tetragonal GdNp2O2Se3 (I4/mmm, tetragonal) was studied in DFT (r2SCAN), where its V/N equals 21.7 Å³/atom. Within DFT (r2SCAN), Rh2VSn (I4/mmm) is found to have a V/N of 15.2 Å³/atom. In experiments on it, the volume is 15.04 Å³/atom (diffraction). monoclinic PbTeF6 (P21/c, monoclinic) was studied in DFT (r2SCAN), where its V/N equals 15.3 Å³/atom. Within DFT (r2SCAN), tetragonal LaFeTh2N5 (I4/mcm, tetragonal) is found to have a V/N of 14.6 Å³/atom.